PET-OMAD-S (machine-learned potential) predicts that ordered Ba₀.₅Ca₀.₅WO₄ (No. 82) has a G_H of 26.99 GPa, an E_Hill of 71.61 GPa, a Γ-point frequency of the computational cell's topmost phonon branch of 911.9 cm^-1, a BaWO₄–CaWO₄ mixing energy (I41/a endmembers as reference) of 32.43 meV/atom, a Poisson's ratio (Voigt–Reuss–Hill average) of 0.327 and a longitudinal acoustic velocity (polycrystalline average) of 4.067 km/s.
MACE-MPA-0 (machine-learned potential) predicts that RbCd₄P₂Sb (No. 166) (remark: without LO-TO splitting) has a maximum zone-center phonon frequency (no LO-TO splitting) of 235 cm^-1.
MN15-L predicts that Rb₂MnCl₄Br₂ (No. 139) (remark: doubtful) has a CBM effective mass of 0.58 m_0.
MACE-MPA-0+D3(BJ) (machine-learned potential) gives HfTh2O3I6 (Cm) a bulk modulus B of 37 GPa.
r2SCAN meta-GGA predicts that CaCdAsH (No. 186) has a directionally averaged hole effective mass (harmonic mean) of 0.498 m_0.
r2SCAN meta-GGA gives Y₃GaAlN₅ (No. 107) an atomic volume of 13 Å3/atom.
r2SCAN meta-GGA predicts that Pb₄CdS₅ (No. 166) has a formation energy of -0.7 eV/atom.
HISS predicts that ordered In₀.₄Ga₀.₂Al₀.₄N (No. 160) has a CBM effective mass of 0.24 m_0.
r2SCAN meta-GGA gives CdGa3 (P4/mmm) (remark: doubtful) an average nearest-neighbor distance of 3.000 Å.
r2SCAN meta-GGA gives GaAlPBi (P-4m2) a G_H of 35.82 GPa, an E_Hill of 89.85 GPa, an elastic stiffness constant C11 of 115.9 GPa, an elastic stiffness constant C12 of 24.26 GPa, an elastic stiffness constant C13 of 42.71 GPa and an elastic stiffness constant C33 of 96.69 GPa.
HSE06 hybrid DFT predicts that Ti3Ir2CoAl3 (P-62m) (remark: without LO-TO splitting) has a maximum zone-center phonon frequency (no LO-TO splitting) of 395 cm^-1.
PET-MAD-S 1.6 (machine-learned potential) gives ZnSiP2 (Pna21) an atomic volume of 19 Å3/atom.
MACE-MPA-0 (machine-learned potential) gives ordered InAl₀.₅Ga₀.₅Se₃ (No. 1) an elastic Debye temperature θ_D of 194.8 K.
DFT (PBEsol) gives Sr₂ScSbO₆ (No. 12) a formation energy of -2.8 eV/atom.
WC predicts that ScYPtGa (Amm2) has an atomic volume of 21 Å3/atom.
TASK predicts that LiZnAsO₄ (No. 82) has a directionally averaged hole effective mass (harmonic mean) of 3.268 m_0.
PET-OMat-S (machine-learned potential) gives Ta₂NbIr (No. 123) a bulk modulus B of 222 GPa.
SOGGA11 gives MgBePb₂As₄ (No. 82) (remark: without LO-TO splitting) a maximum zone-center phonon frequency (no LO-TO splitting) of 526 cm^-1.
DFT-LDA gives BaSe₂ (No. 15) an atomic volume of 31 Å3/atom. When BaSe2 (C2/c) is measured, the volume is 33.10 Å³/atom (diffraction).
r2SCAN meta-GGA gives LuMoO4Cl (P-1) (+2% biaxial strain in the (001) plane, other dimensions held) a strain energy E_s of 8.192 meV/atom and an average in-plane stress (tensile positive) of 3.723 GPa.
PET-OMat-S (machine-learned potential) gives γ′-Ni₃Al (No. 221) an atomic volume of 11 Å3/atom.
DFT (PBEsol) gives ordered Sc₀.₂₅In₀.₅Ga₀.₂₅N (No. 12) a formation energy of -0.4 eV/atom.
rMS-RPBEl gives Sr₂Ca₂Mg₂P₂BiSb (No. 8) an atomic volume of 30 Å3/atom.
HSE06 hybrid DFT gives ZrCu₂Ga (No. 194) (on the lattice of ZrCu2Sn) a theoretical E_g of 0.0 eV.